Calculated properties

Q: What does r2SCAN+rVV10 give for BiSbTe$_{3}$ (space group P2/m)?
A: The heat of formation is -0.2 eV/atom.

Q: What does r2SCAN give for the (100) surface of Ca6SnO8 (space group Fm-3m)?
A: The energy change upon NH$_{3}$ adsorption on a metal or metalloid ion is -0.61 eV.

Task: estimate the r2SCAN result for the (001) surface of Zr$_{8}$N$_{5}$ (space group P$\bar{4}$m2).
Answer: specific surface energy 1.7 J/m2

Task: estimate the RPA, on RPBE's structures result for the (0001) surface of CaNi$_{2}$Si (space group P6$_{3}$/mmc).
Answer: adsorption energy of OH in the random phase approximation -2.41 eV

Task: estimate the r2SCAN+rVV10 result for YSc2AsTe3 (space group P21/m).
Answer: heat of formation -1.5 eV/atom

Q: What does DD-r2SCANH with spin-orbit coupling give for ordered AlSb$_{0.5}$P$_{0.5}$ (space group I$\bar{4}$2d)?
A: The calculated band gap is 1.9 eV.

Task: estimate the r2SCAN+rVV10 result for La$_{4}$BiS$_{3}$ (space group I4/mmm).
Answer: density ρ 6.33 g/cc, decomposition energy (negative if stable) 118 meV per atom, cohesive energy 5.64 eV/atom and DOS at E$_{F}$ 0.55 per eV per atom

Q: What does r2SCAN give for K$_{2}$PdO$_{2}$ (space group Immm)?
A: The heat of formation is -1.2 eV/atom.

Q: What does HSE06 give for TeSe (space group P3$_{1}$21)?
A: The calculated minimum direct energy gap is 1.09 eV.
In experiments on Se0.5Te0.5 (alloy, P3121), the optical gap is 0.75 eV (approximate, nominal composition, optical absorption).

Q: What does r2SCAN+rVV10 give for the (011) surface of NaGeTe$_{2}$ (space group P$\bar{1}$)?
A: The specific surface energy is 0.3 J/m2.

Task: estimate the HSE06 result for trigonal Bi$_{2}$Ge$_{2}$Te$_{5}$.
Answer: calculated minimum direct energy gap 1.03 eV and calculated band gap in the presence of spin-orbit coupling 0.12 eV

Q: What does r2SCAN give for Ba$_{2}$Sn$_{3}$S$_{8}$ (space group C2/m)?
A: The ion-clamped dielectric constant (r²SCAN) is 5.63.

Task: estimate the r2SCAN result for CuBe$_{35}$Se$_{36}$ (space group Cm).
Answer: net spin moment 0.0 μ_B/atom

Q: What does r2SCAN+rVV10 give for the (10$\bar{1}$2) surface of Sc$_{2}$Al (space group P6$_{3}$/mmc)?
A: The work function is 3.7 eV.

Task: estimate the r2SCAN result for the (10$\bar{1}$4) surface of KCd$_{4}$As$_{3}$ (space group R$\bar{3}$m).
Answer: IP 3.9 eV

Q: What does the study of a defect (r2SCAN+rVV10, against HSE06's band edges) give for Mo on Sb's site in Sb(N3)3 (space group P-1)?
A: The formation energy of the defect with the Fermi level at mid-gap, under growth conditions that favour it is 1.97 eV.

Q: What does r2SCAN give for the (021) surface of HfZrCuSi$_{4}$ (space group Cmcm)?
A: The specific surface energy is 1.8 J/m2.

Q: What does r2SCAN give for the (0001) surface of Zr$_{3}$AlC$_{2}$ MAX phase?
A: The specific surface energy is 1.9 J/m2.

Task: estimate the r2SCAN result for the (001) surface of LiAg$_{5}$Cd$_{4}$ (space group P$\bar{1}$).
Answer: specific surface energy 0.8 J/m2

Task: estimate the r2SCAN result for the (211) surface of ScAgSn$_{2}$ (space group P4/mmm).
Answer: work function 4.0 eV

Task: estimate the r2SCAN result for YSc3O6 (space group Ia-3).
Answer: Wulff shape elongation 1, ECS flatness 1, area fraction of the dominant facet family in the Wulff shape 100 %, average surface energy γ$_{avg}$ of the Wulff particle 1.072 J/m2, nanoparticle formation energy (size 5 nm) -3.710 eV/atom and ECS sphericity 0.85

Q: What does r2SCAN+rVV10, against HSE06's band edges give for interstitial hydrogen ($\mathrm{H_{i}}$) in KNa$_{2}$Sb (space group Fm$\bar{3}$m)?
A: The donor ionisation energy (E$_{C}$ − E$_{D}$) is 0.36 eV, the acceptor ionization energy is 1.17 eV, the deepest defect level measured from the nearest band edge is 0.36 eV and the defect formation energy of interstitial hydrogen in the +1 charge state for E$_{F}$ at the top of the valence band is 0.84 eV.

Task: estimate the derived from HSE06, and from the study of doping limits (r2SCAN+rVV10, against HSE06's band edges) result for MgBe2P2 (space group P-3m1).
Answer: doping-limit window width 1.91 eV

Task: estimate the r2SCAN+rVV10 result for MgCr2F12 (space group P-1).
Answer: heat of formation -2.7 eV/atom

Task: estimate the r2SCAN+rVV10 with independent particles and HSE06's gap, at long wavelengths result for BiAlTe (space group Pnma) (gap: HSE06, wavelength: 589, thickness: 500).
Answer: n(0) (IPA) 3.42 and IPA birefringence Δn(0) in the static limit 0.240

Task: estimate the HSE06 result for Sr$_{2}$Cu(BO$_{3}$)$_{2}$ (space group P2$_{1}$/c).
Answer: calculated minimum direct energy gap 4.32 eV

Q: What does r2SCAN give for Ru4Rh5 (space group R-3m)?
A: The bulk modulus is 306 GPa.

Q: What does r2SCAN give for ZrCoZn (space group Cmcm)?
A: The bulk modulus is 131 GPa.

Task: estimate the r2SCAN result for Re7Fe3 (space group P21).
Answer: bulk modulus 299 GPa

Q: What does the study of a defect (r2SCAN, against HSE06's band edges) give for interstitial chlorine ($\mathrm{Cl_{i}}$) in BaLaGa$_{3}$O$_{7}$ (space group Cmm2)?
A: The formation energy of the defect with the Fermi level at mid-gap, under growth conditions that favour it is 1.69 eV and the interstitial incorporation energy of chlorine from its elemental phase, with the Fermi level at the centre of the band gap is 0.08 eV.

Task: estimate the r2SCAN result for erbium orthophosphate (space group I4$_{1}$/amd).
Answer: bulk modulus 161 GPa
When it is measured, the bulk modulus is 168 GPa.

Task: estimate the r2SCAN+rVV10 result for the (311) surface of MgNi$_{2}$ (space group Fd$\bar{3}$m).
Answer: specific surface energy 2.0 J/m2